Simulation summary

formula; space group; theory; calculated band gap [eV]; experimental value
HfAg; P21/m, no. 11; HSE12s; 0.00; -
α-GeTe; -; DFT (LDA); 0.60; band gap 0.6 eV (distorted rock salt)